{"compound": "ZnBaBO3F", "space_group": "P-6, No. 174", "system": "(11-20) biaxial strain, ε = +2%", "method": "GGA-PBEsol", "atomic volume [A^3/atom]": 13.7, "measured": "unstrained ZnBaBO3F (P-6): volume = 13.59 Å³/atom (diffraction)"}
{"compound": "GaIn3Se4", "space_group": "Cmcm, No. 63", "method": "HSE", "atomic volume [A^3/atom]": 28.9}
{"compound": "BiIn2SbSe4", "space_group": "P2/m, No. 10", "system": "(001) biaxial strain, ε = +0.8%", "method": "GGA-PBEsol", "atomic volume [A^3/atom]": 26.8}
{"compound": "NaRb2TeH", "space_group": "P4/mmm, No. 123", "method": "r²SCAN", "atomic volume [A^3/atom]": 31.5}